{"formula": "ZnInAlSe3Te", "sg": "#1", "xc": "WC", "effective mass of electrons [m_e]": 0.14}
{"formula": "In8PAs3Sb4", "sg": "R3m", "xc": "PET-MAD-S 1.6 (machine-learned potential)", "stiffness matrix element C44 [GPa]": 20.60, "Poisson's ratio (Hill)": 0.298, "Vickers hardness (empirical model) [GPa]": 3.464, "polycrystalline longitudinal elastic wave velocity vl [km/s]": 3.801, "transverse elastic wave velocity in the polycrystal [km/s]": 2.038, "Debye temperature derived from elastic moduli [K]": 215.2}
{"formula": "W2N", "sg": "#194", "case": "+4.5% biaxial strain in the (10-10) plane", "xc": "DFT (r2SCAN)", "remark": "without LO-TO splitting", "top zone-centre optical mode [cm^-1]": 489}
{"formula": "CsRbLi2BrCl3", "sg": "#8", "xc": "DFT (r2SCAN)", "volume [A^3/atom]": 29.6}
{"formula": "Cd4STe3", "sg": "Pmn21", "xc": "DFT (PBEsol)", "effective mass of electrons [m_e]": 0.07}
{"formula": "Ta3HfW2", "sg": "#123", "xc": "HSE12", "calculated Eg [eV]": 0.00}
{"formula": "Pd2AuSn2", "sg": "P3m1", "xc": "DFT (r2SCAN)", "D(E) averaged from about 0.2 eV below to about 0.2 eV above EF [states/eV per atom]": 0.333, "direction-averaged ωp [eV]": 5.091, "ħω_p,ab [eV]": 5.546, "c-axis unscreened plasma energy [eV]": 4.031, "direction-averaged ρλ [10⁻¹⁶ Ω m²]": 16.33, "resistivity–mean free path product in the basal plane [10⁻¹⁶ Ω m²]": 14.27}
{"formula": "MgCd3S4", "sg": "#115", "xc": "PET-MAD-S 1.6 (machine-learned potential)", "mean phonon thermal conductivity κph at a temperature of 300 K [W/m-K]": 8.495, "phonon thermal conductivity perpendicular to the c-axis at 300 K [W/m-K]": 8.985, "c-axis κ_lat at 300 K [W/m-K]": 7.515, "orientation-averaged phonon thermal conductivity at 300 K for isotopically pure material [W/m-K]": 8.738}
{"formula": "HfMnCoRh", "sg": "#216", "xc": "DFT (r2SCAN)", "remark": "without LO-TO splitting", "top zone-centre optical mode [cm^-1]": 210}
{"formula": "CaCP2", "sg": "R-3m", "xc": "DFT (PBEsol)", "calculated Eg (direct) [eV]": 0.700}
{"formula": "MoWC2", "sg": "#194", "xc": "DFT (PBEsol)", "ΔEf [eV atom⁻¹]": -0.11}
{"formula": "SrNi2As2", "sg": "#139", "case": "+3% biaxial strain in the (100) plane", "xc": "MACE-MPA-0 (machine-learned potential)", "energy difference ΔE with respect to the unstrained lattice [meV atom⁻¹]": 12.06, "mean in-plane stress σ∥ (positive = tensile) [GPa]": 3.343}
{"formula": "PdSi2", "sg": "#225", "xc": "DFT-LDA", "lowest zone-centre optic mode frequency (negative when imaginary) [cm^-1]": 251.6}
{"formula": "PdRh2Zn", "sg": "I-4m2", "xc": "HISS", "calculated Eg [eV]": 0.00}
{"formula": "RuTi3CN", "sg": "#38", "xc": "HISS", "volume [A^3/atom]": 11.9}
{"formula": "W2VB4", "sg": "#71", "xc": "DFT-LDA", "D(E) averaged from about 0.2 eV below to about 0.2 eV above EF [states/eV per atom]": 0.397}
{"formula": "Sr2Pt2In", "sg": "#71", "expt.": "Sr2Pt2In (C2/c): volume 24.86 Å³/atom (diffraction)", "xc": "DFT (r2SCAN)", "volume [A^3/atom]": 25.2}
{"formula": "HfV2C2", "sg": "#166", "xc": "hybrid DFT (HSE06)", "D(E) averaged from about 0.2 eV below to about 0.2 eV above EF [states/eV per atom]": 0.250}
{"formula": "ScWN3", "sg": "#6", "xc": "DFT (PBEsol)", "crystallographic density Dx [g/cc]": 6.694, "mean NN distance [angstrom]": 1.926, "cell parameter a [angstrom]": 3.962, "b [angstrom]": 3.424, "lattice parameter c [angstrom]": 5.323, "conventional-cell β [degrees]": 111.5}
{"formula": "CaHfPt2Sn", "sg": "#119", "xc": "rev-vdW-DF2", "ΔEf [eV atom⁻¹]": -0.80}
{"formula": "AgAl3Sb2Te2", "sg": "#115", "xc": "hybrid DFT (HSE06)", "calculated Eg (direct) [eV]": 1.559}
{"formula": "TiRu", "sg": "#123", "expt.": "TiRu (Pm-3m): formation enthalpy -154 kJ/mol (calorimetry)", "xc": "PET-OMat-S (machine-learned potential)", "ΔEf [eV atom⁻¹]": -0.75}
{"formula": "Na2BiInTe4", "sg": "#10", "xc": "LAK", "calculated Eg (direct) [eV]": 0.874}
{"formula": "Y3Al", "sg": "#221", "xc": "DFT (PBEsol)", "resistivity ρ at 300 K [μΩ-cm]": 53.0}
{"formula": "B2 NiMn", "sg": "Pm-3m", "xc": "hybrid DFT (HSE06)", "D(E) averaged from about 0.4 eV below to about 0.4 eV above EF [states/eV per atom]": 0.142, "spin polarization around the Fermi energy [%]": 98.22, "largest local magnetic moment (spin contribution) [Bohr magnetons]": 4.070}
{"formula": "AlN", "sg": "#136", "expt.": "AlN (P63mc): volume 10.43 Å³/atom (diffraction)", "xc": "PET-OMAD-S (machine-learned potential)", "volume [A^3/atom]": 10.9}
{"formula": "Zr3TaC4", "sg": "#65", "xc": "DFT (r2SCAN)", "D(E) averaged from about 0.2 eV below to about 0.2 eV above EF [states/eV per atom]": 0.195}
{"formula": "VCu4", "sg": "#12", "xc": "PBEsol+DMFT", "remark": "not the ground state", "maximum PM-phase persistent d-shell moment [Bohr magnetons]": 1.802, "largest equal-time local magnetic moment of any d shell [Bohr magnetons]": 2.538}
{"formula": "Hf2Zr3Cu", "sg": "#123", "xc": "DFT (PBEsol)", "ΔEf [eV atom⁻¹]": -0.05}
{"formula": "MgHg2O3", "sg": "P-3m1", "case": "on the lattice of MgCd2O3", "xc": "WC", "D(E) averaged from about 0.2 eV below to about 0.2 eV above EF [states/eV per atom]": 0.202}
{"formula": "HfPd2O6", "sg": "#162", "xc": "AK13", "remark": "doubtful", "effective mass of electrons [m_e]": 0.70}
{"formula": "LiCdSeI", "sg": "#160", "case": "on the lattice of LiHgSeI", "xc": "DFT-LDA", "calculated Eg (direct) [eV]": 1.141}